Simulation summary

Q: What does HSE06 give for cubic perovskite lead metastannate (remark: doubtful: it includes the strain energy of another functional's geometry)?
A: The formation energy is -1.38 eV/atom.

Q: What does r2SCAN give for monoclinic Mg4MnCd3S4Te4 [Cm, no. 8] (uniaxial strain ε = +4.5% along [010])?
A: The longest distance from Mg to its first shell of neighbours is 2.797 Å and the mean transverse strain is -1.673 %.

Q: What does PBEsol give for rhombohedral lead zirconium oxide (PbZrO3) [R-3c, no. 167]?
A: The calculated smallest direct gap is 2.683 eV.

Q: What does GW (G₀W₀@PBE) give for hexagonal RbPbP [P6_3mc, no. 186] (remark: doubtful: the step to a band edge, which was taken from another method's bands, may not hold here)?
A: The calculated smallest direct gap is 0.758 eV.

Task: estimate the rev-vdW-DF2 result for monoclinic CdPO2F [P2_1/m, no. 11].
Answer: calculated band gap 1.78 eV

Q: What does PBEsol give for monoclinic TiNbSe4 [C2/m, no. 12]?
A: The mean distance from the Se site to its first shell of neighbours is 2.533 Å.

Q: What does rev-vdW-DF2 give for SrLaPt2P2 [P-3m1] (+2% biaxial strain in the (0001) plane, other dimensions held)?
A: The calculated band gap is 0.00 eV.

Task: estimate the LDA result for cubic Zr6AgSn [Pm-3, no. 200].
Answer: density of states within about 0.2 eV of the Fermi level 0.717 states/eV per atom

Q: What does OFR2 give for tetragonal Al2GaP2As [I4mm, no. 107]?
A: The volume is 16.9 Å³/atom.

Q: What does MACE-MPA-0+D3(BJ) (machine-learned potential) give for alpha2-trititanium aluminide?
A: The volume is 16.0 Å³/atom.
When Ti3Al (P63/mmc) is measured, the volume is 16.72 Å³/atom (300 K, diffraction).

Q: What does r2SCAN give for hexagonal Nb4GaC2P [P-6m2, no. 187] (under 3 GPa)?
A: The density of states within about 0.2 eV of the Fermi level is 0.354 states/eV per atom.

Q: What does HSE06 give for NiAs-type barium monoxide (ε_biax = -3% in the (10-10) plane)?
A: The volume is 19.7 Å³/atom.

Task: estimate the PBEsol result for tetragonal AGS (uniaxial strain ε = +2% along [100]).
Answer: energy relative to the unstrained cell 1.027 meV/atom and uniaxial stress, positive in tension 0.834 GPa

Q: What does r2SCAN give for monoclinic Sn6Se5 [C2/m, no. 12]?
A: The mean distance from the Sn site to its 5 nearest neighbours is 3.011 Å.

Q: What does PBEsol give for tetragonal VCr7 [I4/mmm, no. 139] (under 6 GPa)?
A: The volume is 11.1 Å³/atom.

Q: What does PET-OMat-S (machine-learned potential) give for orthorhombic BaYGe2 [Cmcm, no. 63]?
A: The formation energy is -0.69 eV/atom.